Calculations on sodium sulfhydrate (NaHS) (I4/m, #87) with LDA yield a volume per atom of 15.4 A^3/atom.

Calculations on Zr2PdAl3 (R-3m, #166) ([1-100] axis strained uniaxially by +3%) with r2SCAN-L yield a volume per atom of 17.6 A^3/atom.

Calculations on RbTaOI3Br (P1, #1) with HSE06+D3(BJ) yield a volume per atom of 30.7 A^3/atom.

With PBE0, we obtain for w-indium mononitride a volume per atom of 15.5 A^3/atom. In the lab, InN (P63mc) shows a volume of 15.39 Å³/atom (diffraction).

With HSE06, we obtain for SrPd3Au2 (Cmmm, #65) a volume per atom of 19.9 A^3/atom.

Calculations on MgCd2S2Te (P3m1, #156) (ε_biax = +3% in the (0001) plane) with SevenNet-l3i5 (machine-learned potential) yield a volume per atom of 29.4 A^3/atom.

With r2SCAN+SOC, we obtain for Zr2S (P63/mmc, #194) ([0001] axis strained uniaxially by -0.75%) a volume per atom of 20.4 A^3/atom.

Calculations on Zr3TiBi2P2 (P3m1, #156) with SevenNet-l3i5 (machine-learned potential) yield a volume per atom of 21.6 A^3/atom.

With BLYP, we obtain for SrYAu2Ga2 (P-3m1, #164) a volume per atom of 24.7 A^3/atom.

Calculations on ZnPbHgSnS4 (Pmm2, #25) with PBEsol yield a volume per atom of 21.8 A^3/atom.

With MS2, we obtain for Mg2Bi2O7 (C2/m) a volume per atom of 14.9 A^3/atom.

With r2SCAN, we obtain for LiZn2GaS4 (I-42m, #121) (at 15 GPa) a volume per atom of 16.7 A^3/atom.